compound	space group	system	functional	remark	result	experimental value
ScCu2InO4	C2/m, #12	(001) biaxial strain, ε∥ = -3%, ε⊥ = 0	LDA	-	mean in-plane stress, positive in tension -13.89 GPa	-
V4S7Se	R3m, #160	-	PET-OMat-S (machine-learned potential)	-	bulk modulus 46 GPa	-
SrLaAlO4	I4mm	-	PET-OMat-S (machine-learned potential)	without LO-TO splitting	top optical phonon 634 cm-1	-
CuScO2	P3m1, #156	P = 4 GPa	MACE-MPA-0 (machine-learned potential)	-	volume 12 Å³/atom	CuScO2 (P63/mmc) at ambient pressure: volume = 12.74 Å³/atom (290 K, diffraction)